Computed values

## brownmillerite Sr<sub>2</sub>In<sub>2</sub>O<sub>5</sub> [Ima2, No. 46], (100) in-plane biaxial strain of -1.6%
r²SCAN results
volume per atom: 15 Å³/atom
experimental value: unstrained Sr2In2O5 (Ima2): volume = 15.46 Å³/atom (diffraction)

## ZrSn<sub>3</sub>SSe<sub>7</sub> [P3m1, No. 156]
LDA results
volume per atom: 24 Å³/atom

## C<sub>3</sub>H<sub>5</sub>P<sub>3</sub>O<sub>8</sub> [Cmc2<sub>1</sub>, No. 36]
HSE06+D3(BJ) results
volume per atom: 10 Å³/atom

## dimanganese diphosphate (Mn<sub>2</sub>P<sub>2</sub>O<sub>7</sub>) [P2<sub>1</sub>/c, No. 14]
PET-OMat-S (machine-learned potential) results
volume per atom: 12 Å³/atom
experimental value: Mn2P2O7 (C2/m): volume = 11.45 Å³/atom (diffraction)

## SiHBr<sub>3</sub> [P6<sub>3</sub>, No. 173]
vdW-DF2 results
volume per atom: 31 Å³/atom

## Ti<sub>3</sub>Pt [Pm-3n, No. 223]
SevenNet-l3i5 (machine-learned potential) results
volume per atom: 16 Å³/atom
experimental value: volume = 15.91 Å³/atom (diffraction)

## C<sub>8</sub>H<sub>7</sub>NO<sub>2</sub> [P2<sub>1</sub>, No. 4]
HSE06+D3 results
volume per atom: 10 Å³/atom
experimental value: volume = 9.86 Å³/atom (110 K, diffraction)

## Cd2PtO4 [Cmmm]
r²SCAN results
volume per atom: 14 Å³/atom